| formula | symmetry | case | functional | remark | result | expt. |
|---|---|---|---|---|---|---|
| delafossite CuScO2 | R-3m | - | AM05+U | - | net magnetization 0.28 μ_B/atom | - |
| CuAg2Pt3 | P-3m1, no. 164 | +2% [11-20] uniaxial strain, lateral dimensions fixed | EAM (force field) | without LO-TO splitting | top zone-centre optical mode 229 1/cm | - |
| AlIn2P2As | P3m1, no. 156 | (0001) biaxial strain, ε = -1.5% | SCAN | - | calculated smallest direct gap 1.405 eV | - |
| In2AuAgS4 | I-4, no. 82 | - | HSE06 | - | calculated smallest direct gap 0.908 eV | - |
| Ag2HgSiS2Se2 | Fmm2 | - | HSE06 | - | calculated smallest direct gap 1.317 eV | - |
| SrSnV2O8 | P-3m1 | - | r2SCAN+D3(BJ)-ATM | - | calculated smallest direct gap 3.799 eV | - |
| MgPbSrO2ICl | Cm, no. 8 | in the SrPbCdO2ICl lattice | HSE06 | - | frequency of the lowest Γ-point optical mode (negative values denote imaginary frequencies) 42.37 1/cm | - |
| MnCs2Cl4Br2 | I4/mmm, no. 139 | - | HSE06 | - | largest on-site spin moment 3.340 μ_B | - |
| BeNaP | P4/nmm, no. 129 | - | PBEsol | doubtful | electron effective mass 0.42 m0 | - |
| magnesium dititanate (MgTi2O5) | Cmcm, no. 63 | - | PBEsol | - | V/N 13.1 A^3/atom | volume 11.37 Å³/atom (diffraction) |
| Rh2O3(II)-type gallium(III) oxide | - | (010) in-plane biaxial strain of +1%, no out-of-plane cell relaxation | MACE-MPA-0 (machine-learned potential) | - | frequency of the lowest Γ-point optical mode (negative values denote imaginary frequencies) 126.8 1/cm | - |
| Ag2LaSrSb2 | P-3m1, no. 164 | - | r2SCAN | - | lattice constant a 4.732 angstrom; c lattice constant 8.645 angstrom; ρ 6.792 g/cc; mean nearest-neighbour distance 2.966 angstrom | - |
| CuZnGe | F-43m | - | LDA | - | density of states N(E) averaged over approximately EF ± 0.2 eV 0.311 states/eV per atom; Fermi velocity averaged over the Fermi surface 10.91 10⁵ m/s | - |
| lanthanum disilicide (LaSi2) | I4_1/amd, no. 141 | in the YSi2 lattice | HISS | - | calculated Eg 0.00 eV | unstrained LaSi2 (tetragonal, I41/amd): band gap 0 eV (a metal, no gap) |
| AlGaHfTi | Pmmm, no. 47 | in the TiNbGaAl lattice | r2SCAN | - | density of states N(E) averaged over approximately EF ± 0.2 eV 0.594 states/eV per atom; Fermi velocity averaged over the Fermi surface 5.173 10⁵ m/s | - |
| RhRuZrAg | F-43m, no. 216 | - | r2SCAN | - | density of states N(E) averaged over approximately EF ± 0.2 eV 1.060 states/eV per atom; Fermi velocity averaged over the Fermi surface 2.730 10⁵ m/s; polarization-averaged intraband plasma energy 4.314 eV; directionally averaged resistivity–mean free path product 8.512 10⁻¹⁶ Ω m² | - |
| La2YO3 | P-3m1 | -2.4% biaxial strain in the (0001) plane | r2SCAN | without LO-TO splitting | top zone-centre optical mode 403 1/cm | - |
| AgAl3As2Te2 | P-4m2 | - | r2SCAN | - | bulk elastic modulus 60 GPa | - |
| Pd4PtNiMg6 | I4/mmm, no. 139 | - | PBEsol | - | frequency of the lowest Γ-point optical mode (negative values denote imaginary frequencies) 82.79 1/cm | - |
| TaZnSi2 | P4/mmm | - | MS1 | - | V/N 14.6 A^3/atom | - |
| MnRh | R-3m, no. 166 | - | PET-OMat-S (machine-learned potential) | not the ground state; without LO-TO splitting | top zone-centre optical mode 202 1/cm | - |
| delafossite silver aluminum oxide | R-3m, no. 166 | (10-10) in-plane biaxial strain of +2.4%, no out-of-plane cell relaxation | r2SCAN+D4 | - | strain energy 17.81 meV/atom; mean biaxial stress (tension positive) 10.22 GPa | - |
| rock-salt vanadium monocarbide | - | - | LDA | - | V/N 8.5 A^3/atom | volume 9.14 Å³/atom (diffraction) |
| WZ aluminum arsenide | - | - | GFN1-xTB (tight binding) | - | V/N 21.7 A^3/atom | AlAs (F-43m): volume 22.67 Å³/atom (diffraction) |
| HgNa2SiSe4 | I-42m, no. 121 | - | BLYP | - | heat of formation -0.76 eV/atom | - |
| Zn3MgS2Te2 | C2, no. 5 | +1.6% [100] uniaxial strain | HSE06 | - | V/N 25.1 A^3/atom | - |
| Ga4PAs2Sb | Pmm2, no. 25 | - | GFN1-xTB (tight binding) | - | frequency of the lowest Γ-point optical mode (negative values denote imaginary frequencies) 38.58 1/cm | - |
| PdSrH4 | Immm, no. 71 | - | HSE06 | - | isotropic aggregate VS 1.916 km/s; θD from elastic constants 275.1 K | - |
| Ga4TeS3 | P3m1 | -2.25% biaxial strain in the (0001) plane | ωB97X | - | calculated smallest direct gap 5.206 eV | - |
| AlB3P4 | Cm, no. 8 | (010) biaxial strain, ε = -0.8% | SCAN | - | calculated smallest direct gap 1.111 eV | - |
| TiScN | P-6m2, no. 187 | in the ScZrN lattice | HISS+SOC | - | calculated Eg 0.00 eV | - |
| Sn3PbTe3Se | Amm2, no. 38 | - | r2SCAN | - | lattice constant a 4.458 angstrom; lattice parameter b 12.66 angstrom; c lattice constant 9.095 angstrom; ρ 6.630 g/cc; mean nearest-neighbour distance 3.030 angstrom | - |